Simulation summary

Crystal  Space group  Method  Remark  Formation energy [eV/atom]  expt.
monoclinic ZrTa7C4  Pm  rev-vdW-DF2  doubtful: it includes the strain energy of another functional's geometry  -0.62  -
cubic CrRuFeGa  F-43m  RPA@PBEsol  doubtful: it includes the strain energy of another functional's geometry  -0.14  -
cubic AgW3  Fm-3m  LDA  -  0.65  -
tetragonal MgBeZn2O4  I-42m  HSE06  -  -2.14  -
orthorhombic Ba3CaTe2Se2  Imm2  AM05  doubtful: it includes the strain energy of another functional's geometry  -1.95  -
NbRu6Si5  Cmmm  PET-OMat-S (machine-learned potential)  -  -0.53  -
trigonal Sn3Si5C6Ge2  P3m1  PBEsol  doubtful: it includes the strain energy of another functional's geometry  0.36  -
Zr3Cu4SiGe  P-6  PET-OMAD-S (machine-learned potential)  -  -0.57  -
La2Ni2Ag  Cmmm  MACE-MPA-0 (machine-learned potential)  -  -0.37  -
monoclinic Ta2IrAl5  C2/m  HSE06  -  -0.33  -
K2Pd  P6/mmm  RPA@r2SCAN  -  0.22  -
orthorhombic BaAuZn  Cmcm  HSE06  -  -0.53  -
orthorhombic Al2STe2  Imm2  LDA  -  -0.61  -
tetragonal Sr2InAg4Ga3  P-4m2  MS0  doubtful: it includes the strain energy of another functional's geometry  -0.38  -
trigonal In3Ga3P2As4  P3m1  SG4  -  -0.19  -
monoclinic Hf2V  C2/m  PBEsol  -  0.11  -
monoclinic Ba2N6BrF  Pm  PET-MAD-S 1.6 (machine-learned potential)  -  -1.22  -
hexagonal NbMnGaC  P-6m2  WC  doubtful: it includes the strain energy of another functional's geometry  -0.35  -
monoclinic YAgSSe  P21  PBEsol  -  -1.31  -
rhombohedral Fe3Al3Si  R-3m  HSE06  -  0.18  -
tetragonal YSc4N5  I4/m  LDA  doubtful: it includes the strain energy of another functional's geometry  -2.24  -
orthorhombic VPSiO  Pmc21  PBEsol  not the ground state  -0.75  -
orthorhombic Sc2Mn4SiGeC2  Amm2  r2SCAN+rVV10  -  -0.47  -
monoclinic Co3PdSe4S4  C2/m  PET-OMat-S (machine-learned potential)  doubtful: it includes the strain energy of another functional's geometry  -0.28  -
orthorhombic CdSnMg2O4  Pmm2  PBEsol  -  -1.65  -
orthorhombic Pt2Ni3CoAl6  Amm2  rev-vdW-DF2  doubtful: it includes the strain energy of another functional's geometry  -0.73  -
hexagonal platinum ditelluride  P63mc  LDA  doubtful: it includes the strain energy of another functional's geometry  -0.39  PtTe2 (P-3m1): formation enthalpy = -81 kJ/mol, or -0.28 eV/atom (powder, 298.15 K, calorimetry)
monoclinic Nb2S2SeTe  Pm  r2SCAN+rVV10  -  -1.02  -
tetragonal Sr3HfSnO7  I4mm  MACE-MPA-0 (machine-learned potential)  -  -2.94  -
monoclinic TaNb2Al12  Cm  PBEsol  -  -0.18  -
rhombohedral TaNb2W4Mo  R-3m  LDA  doubtful: it includes the strain energy of another functional's geometry  -0.05  -
K3Rb3H4F2  C2  PET-MAD-S 1.6 (machine-learned potential)  -  -1.15  -